First-principles data

GdAl2Si2 in P-3m1, no. 164 | DFT-PBEsol | unit cell dimension a: 4.179 Å | c: 6.550 Å | theoretical density: 4.482 g/cm^3 | average nearest-neighbor distance: 2.587 Å | shortest interatomic contact: 2.497 Å; vs experimental value: a = 4.194, c = 6.651 Å (diffraction)
Ge7Si3C4 in Cm, no. 8 | DFT-r2SCAN | unit cell dimension a: 6.041 Å | b-axis lattice constant: 3.488 Å | c: 20.94 Å
La2NiCuGe4 in C2, no. 5 | DFT-r2SCAN | unit cell dimension a: 4.349 Å | b-axis lattice constant: 17.02 Å | c: 4.256 Å
CdHg3SeTe3 in R3m, no. 160 | DFT-r2SCAN | unit cell dimension a: 9.143 Å | c: 11.23 Å
CaRh2GaSi in I4mm, no. 107, arsenic-for-silicon substitution, 1-in-5 replacement | DFT-r2SCAN | unit cell dimension a: 4.151 Å | c: 10.14 Å | mean dopant–neighbour distance over the 5 closest atoms: 2.454 Å | per-atom volume change ΔV/V0: 0.600 %
L10 AuCu in P4/mmm, W substituting for Au, 1 in 16 | DFT-PBEsol | unit cell dimension a: 2.809 Å | c: 3.593 Å | mean dopant–neighbour distance over the 12 closest atoms: 2.684 Å | per-atom volume change ΔV/V0: -0.164 %
La2Pt2PAsO2 in P4mm | DFT-r2SCAN | unit cell dimension a: 4.229 Å | c: 8.229 Å | theoretical density: 9.091 g/cm^3 | average nearest-neighbor distance: 2.412 Å | avg. distance from Pt to its 4 NNs: 2.452 Å
YAgTe2 in P-3m1 | DFT-HSE06 | unit cell dimension a: 4.347 Å | c: 7.048 Å | theoretical density: 6.506 g/cm^3 | average nearest-neighbor distance: 3.059 Å | avg. distance from Te to its 6 NNs: 3.067 Å; vs experimental value: YAgTe2 (trigonal, CuScS2 type, P3m1): density 6.6 g/cm³ (X-ray)
Sr5As3H in P63/mcm, P substituting for As, 1 in 12 | DFT-r2SCAN | unit cell dimension a: 8.952 Å | c: 7.125 Å | mean dopant–neighbour distance over the 7 closest atoms: 3.187 Å | per-atom volume change ΔV/V0: -0.441 %
Bi4Ge3O12 in I-43d, Ti substituting for Bi, 1 in 8 | DFT-HSE06 | unit cell dimension a: 10.53 Å | mean dopant–neighbour distance over the 3 closest atoms: 1.903 Å | per-atom volume change ΔV/V0: -1.953 %
Ba2Bi2O7 in Imma, no. 74, strontium-for-barium substitution (site 2 of 2), 1-in-8 replacement | DFT-r2SCAN | unit cell dimension a: 7.995 Å | b-axis lattice constant: 10.99 Å | c: 8.151 Å | mean dopant–neighbour distance over the 8 closest atoms: 2.751 Å | per-atom volume change ΔV/V0: -0.914 %
PtIn2 in Fm-3m, Sn substituting for Pt, 12.5% Sn | DFT-r2SCAN | unit cell dimension a: 6.472 Å | mean dopant–neighbour distance over the 8 closest atoms: 2.981 Å | per-atom volume change ΔV/V0: 3.224 %
Ag3InAl2Se6 in I-4, no. 82 | DFT-r2SCAN | unit cell dimension a: 6.052 Å | c: 33.74 Å
MoNbAs3 in C2/m, no. 12, germanium-for-arsenic substitution (next to 3 Mo and 1 Nb), 1-in-18 replacement | DFT-r2SCAN | unit cell dimension a: 13.88 Å | b-axis lattice constant: 3.302 Å | c: 10.03 Å | mean dopant–neighbour distance over the 4 closest atoms: 2.611 Å | per-atom volume change ΔV/V0: -0.527 %
TaNb3N4 in Amm2, Bi substituting for Nb (site 2 of 3), 1 in 9 | DFT-r2SCAN | unit cell dimension a: 2.971 Å | b-axis lattice constant: 5.870 Å | c: 10.27 Å | mean dopant–neighbour distance over the 6 closest atoms: 2.444 Å | per-atom volume change ΔV/V0: 3.300 %
Zr2MnIr2CuAl2 in P-4m2, no. 115, platinum-for-iridium substitution (site 1 of 2), 1-in-8 replacement | DFT-r2SCAN | unit cell dimension a: 4.399 Å | c: 6.309 Å | mean dopant–neighbour distance over the 8 closest atoms: 2.708 Å | per-atom volume change ΔV/V0: 0.291 %
Sc5GaN6 in P4/mmm, no. 123, silicon-for-nitrogen substitution (site 3 of 4), Si doping level: 8.33% | DFT-r2SCAN | unit cell dimension a: 3.276 Å | c: 13.47 Å | mean dopant–neighbour distance over the 6 closest atoms: 2.392 Å | per-atom volume change ΔV/V0: 7.695 %
FeNi3B2 in Fmm2 | DFT-PBEsol | unit cell dimension a: 4.172 Å | b-axis lattice constant: 7.029 Å | c: 6.990 Å | theoretical density: 8.217 g/cm^3 | average nearest-neighbor distance: 2.107 Å | avg. distance from Fe to its 15 NNs: 2.446 Å
InGa6P3As4 in Cm, no. 8, aluminum-for-gallium substitution (site 1 of 6), 1-in-18 replacement | DFT-r2SCAN | unit cell dimension a: 6.906 Å | b-axis lattice constant: 3.987 Å | c: 22.94 Å | mean dopant–neighbour distance over the 4 closest atoms: 2.406 Å | per-atom volume change ΔV/V0: 0.058 %
RbNa2Au3Bi2 in R-3m, no. 166, strontium-for-rubidium substitution, 1-in-4 replacement | DFT-r2SCAN (remark: doubtful: the k-mesh, or the interpolation on it, may be too coarse) | unit cell dimension a: 5.852 Å | c: 22.60 Å | mean dopant–neighbour distance over the 18 closest atoms: 3.954 Å | per-atom volume change ΔV/V0: -4.199 %
YNb2B6 in P6/mmm, no. 191 | DFT-r2SCAN | unit cell dimension a: 5.458 Å | c: 3.490 Å | theoretical density: 6.262 g/cm^3 | average nearest-neighbor distance: 2.010 Å | shortest interatomic contact: 1.754 Å
Ca3Cu2Al7 in C2/m, no. 12, iron-for-copper substitution, 1-in-6 replacement | DFT-PBEsol | unit cell dimension a: 9.575 Å | b-axis lattice constant: 5.526 Å | c: 9.090 Å | mean dopant–neighbour distance over the 6 closest atoms: 2.495 Å | per-atom volume change ΔV/V0: -0.213 %
Sc3InAl4N8 in Pm, no. 6, oxygen-for-nitrogen substitution (site 3 of 8), O doping level: 4.17% | DFT-r2SCAN | unit cell dimension a: 7.794 Å | b-axis lattice constant: 3.287 Å | c: 7.814 Å | mean dopant–neighbour distance over the 4 closest atoms: 2.095 Å | per-atom volume change ΔV/V0: 0.391 %
Sr2SiS4 in P2_1/m, no. 11, selenium-for-sulfur substitution (site 2 of 3), 1-in-16 replacement | DFT-HSE06 | unit cell dimension a: 6.628 Å | b-axis lattice constant: 6.666 Å | c: 8.287 Å | mean nearest-neighbor distance dNN of the dopant site: 2.260 Å | per-atom volume change ΔV/V0: 0.731 %
Mg3CdZn2Te6 in P1, no. 1, sulfur-for-tellurium substitution (site 5 of 6), 1-in-24 replacement | DFT-HSE06 | unit cell dimension a: 4.475 Å | b-axis lattice constant: 8.983 Å | c: 10.04 Å | mean dopant–neighbour distance over the 4 closest atoms: 2.529 Å | per-atom volume change ΔV/V0: -1.490 %
Ag8Cu, (100)-oriented film, ~9 Å slab cut parallel to the {731} planes of the cubic parent structure | DFT-PBEsol | unit cell dimension a: 4.925 Å | b-axis lattice constant: 6.313 Å | average nearest-neighbor distance: 2.725 Å | thickness between the outermost atoms: 8.529 Å
SnSSe, arsenic-for-sulfur substitution in a sheet, 1-in-12 replacement | DFT-HSE06 | unit cell dimension a: 3.747 Å | b-axis lattice constant: 6.485 Å | thickness between the outermost atoms: 3.350 Å | mean dopant–neighbour distance over the 3 closest atoms: 2.789 Å | per-atom area change ΔA/A0: 0.303 %
MgZrN2 in Pnma | DFT-r2SCAN | unit cell dimension a: 6.426 Å | b-axis lattice constant: 4.468 Å | c: 7.400 Å
NbO in Pm-3m, no. 221, indium-for-niobium substitution, 1-in-12 replacement | DFT-r2SCAN | unit cell dimension a: 4.245 Å | mean dopant–neighbour distance over the 4 closest atoms: 2.261 Å | per-atom volume change ΔV/V0: 1.968 %
LiNbO2 in P63/mmc, Ta substituting for Li, 1 in 8 | DFT-r2SCAN | unit cell dimension a: 2.933 Å | c: 10.42 Å | mean dopant–neighbour distance over the 6 closest atoms: 2.155 Å | per-atom volume change ΔV/V0: 1.927 %
Cs4SSe in R-3m, no. 166, tellurium-for-sulfur substitution, 1-in-4 replacement | DFT-r2SCAN | unit cell dimension a: 5.943 Å | c: 29.09 Å | mean dopant–neighbour distance over the 8 closest atoms: 3.776 Å | per-atom volume change ΔV/V0: 3.712 %
rock-salt TiN, lithium-for-titanium substitution, 1-in-16 replacement | DFT-r2SCAN | unit cell dimension a: 4.222 Å | mean dopant–neighbour distance over the 6 closest atoms: 2.131 Å | per-atom volume change ΔV/V0: -0.744 %